crystal  space group  case  method  remark  result  experiment
Pt4SiGe3  R3  -  MACE-MPA-0 (machine-learned potential)  -  mean atomic volume 16.1 Å³ per atom  -
Al3PAsSb  P3m1, no. 156  -  MS2  doubtful: it includes the strain energy of another functional's geometry  ΔEf -0.47 eV atom⁻¹  -
CaSc2Sn2  P4mm, no. 99  external pressure of 8 GPa  PBEsol  -  lattice parameter a 4.404 angstrom; unit-cell edge length c 7.085 angstrom; mass per unit volume 4.439 g/cc; avg. NN distance rNN 2.809 angstrom; d_min(Sn–first shell) 2.765 angstrom; distance from tin to the furthest atom in its first coordination sphere 2.921 angstrom  -
NaBiNb2O6  Fm-3m, no. 225  -  SevenNet-l3i5 (machine-learned potential)  -  polycrystalline longitudinal elastic wave velocity vl 6.116 km/s; transverse elastic wave velocity in the polycrystal 2.902 km/s; Debye temperature from elastic wave velocities 409.9 K  -
CrMnPGe  Cm, no. 8  -3% strain along the [100] axis, no transverse cell relaxation  PBEsol  doubtful  density of states within about 0.4 eV of the Fermi energy 0.747 states/eV per atom; maximum local spin moment 1.333 Bohr magnetons; strain-induced change in total energy 8.988 meV/atom; uniaxial stress (tension positive) -7.749 GPa  -
2H-WSe2  -  external pressure of 1 GPa  PBEsol0  -  computed energy gap 1.89 eV  WSe2 (layer-type, P63/mmc) at ambient pressure: band gap = 1.2 eV
WMo5N6  P-3m1, no. 164  [0001]–[11-20] shear strain: +4.5%  PBE  -  density of states within about 0.4 eV of the Fermi energy 0.489 states/eV per atom; strain-induced change in total energy 17.00 meV/atom; stress in shear 11.87 GPa  -
CuAu-ordered GaAlAs2  -  -  HSE06@PBE  -  computed energy gap 1.57 eV  -
ErGd2Rh13C2  P6/mmm, no. 191  -  PBE+U  -  lattice parameter a 5.315 angstrom; unit-cell edge length c 11.64 angstrom  -
SnPtSe4  P-3m1, no. 164  under biaxial strain of +0.75% in the (0001) plane  r²SCAN+rVV10  -  strain-induced change in total energy 1.271 meV/atom; avg. in-plane stress (+ = tension) 1.081 GPa  -
Si2CGe  P-4m2, no. 115  +2% strain along the [110] axis, no transverse cell relaxation  PBEsol  -  computed energy gap 0.00 eV  -
Zr2V  P-6m2  -  SevenNet-0 (machine-learned potential)  -  wavenumber of the lowest-lying optical phonon at the Brillouin zone centre (negative if imaginary) -81.61 cm-1  -
Fe3Pt4Ni5  Pmmm  -1.2% uniaxial strain along [001]  LDA  -  total magnetic moment per atom 1.12 μB/atom  -
KIn2CAs  P4mm  -  PBE  -  ΔEf 0.43 eV atom⁻¹  -
Mg3Cd4SeTe6  Cm  +1% biaxial strain in the (001) plane  PET-OMat-S (machine-learned potential)  -  strain-induced change in total energy 0.980 meV/atom; avg. in-plane stress (+ = tension) 0.460 GPa  -
kesterite Cu2ZnSnS4  -  under biaxial strain of +3% in the (001) plane  PET-OMat-S (machine-learned potential)  -  strain-induced change in total energy 8.175 meV/atom; avg. in-plane stress (+ = tension) 2.076 GPa  -
CrOCl  -  atomically thin sheet  PBE  -  E_vac − E_VBM 5.59 eV  -
413 MAX phase Ti4AlN3  -  -  PBE  -  mean atomic volume 11.4 Å³ per atom  volume = 11.33 Å³/atom (diffraction)
Nb2ZrO6  Immm, no. 71  under biaxial strain of -2.25% in the (001) plane  PBEsol  -  density of states within about 0.2 eV of the Fermi energy 0.961 states/eV per atom  -
anti-CdCl2-type Cs2O  -  under biaxial strain of +2% in the (0001) plane  PBEsol  doubtful  unit-cell edge length c 20.31 angstrom; ε⊥ (normal to the (0001) plane) -1.632 %  unstrained Cs2O (anti-CdCl2 type, R-3m): a = 4.256, c = 18.99 Å (single crystal, single-crystal X-ray diffraction)
NiAs  Fm-3m, no. 225  -  PBEsol  -  density of states within about 0.2 eV of the Fermi energy 0.647 states/eV per atom  -
beta-LiAl  -  under biaxial strain of +0.75% in the (001) plane  PBEsol  -  mass per unit volume 1.773 g/cc; avg. NN distance rNN 2.743 angstrom; d_min(Li–first shell) 2.743 angstrom; distance from lithium to the furthest atom in its first coordination sphere 2.743 angstrom; ε⊥ (normal to the (001) plane) -0.840 %  unstrained LiAl (δ, cubic, Fd-3m): density = 1.725 g/cm³
NaLaHf2O6  P4/mmm  -  optB88-vdW  doubtful: differences from other cells or methods may come from unequal k-meshes, smearings or other settings  electron band mass 0.83 m_0  -
Be3ZnSSe3  R3m  -  LDA  doubtful: it includes the strain energy of another functional's geometry  ΔEf -0.83 eV atom⁻¹  -
spinel MnV2O4  -  -  SCAN  -  maximum local spin moment 4.363 Bohr magnetons  ordered moment = 4.2 μB (for Mn, roughly, at 5 K, by neutron diffraction, on a powder)
HfZr2TiO8  Cmm2, no. 35  under biaxial strain of -4.5% in the (001) plane  PBE  -  computed energy gap 2.81 eV  -
TaNbO5  Pm, no. 6  -1.5% [001] uniaxial strain  CHGNet 0.3.0+D3(BJ) (machine-learned potential)  doubtful  strain-induced change in total energy 1.152 meV/atom; uniaxial stress (tension positive) -1.710 GPa  -
In2Ga3As3Bi2  R3m, no. 160  -  LDA  -  ΔEf -0.04 eV atom⁻¹  -
Sc4Al3N7  C2/m, no. 12  -  HSE06  -  computed direct band gap 2.354 eV  -
Pd6GeSi2  P-6  -3% biaxial strain in the (0001) plane  MACE-MPA-0 (machine-learned potential)  -  strain-induced change in total energy 12.43 meV/atom; avg. in-plane stress (+ = tension) -4.671 GPa  -
Zr2CB  P4/mmm, no. 123  -  PBEsol  -  wavenumber of the lowest-lying optical phonon at the Brillouin zone centre (negative if imaginary) 193.0 cm-1  -
MnB2  P6/mmm  +2.25% biaxial strain in the (0001) plane  r2SCAN  -  total magnetic moment per atom 0.00 μB/atom  unstrained MnB2 (P6/mmm): saturation moment per atom = 0.19 μB (per Mn atom, corrected for Mn3B4 impurity)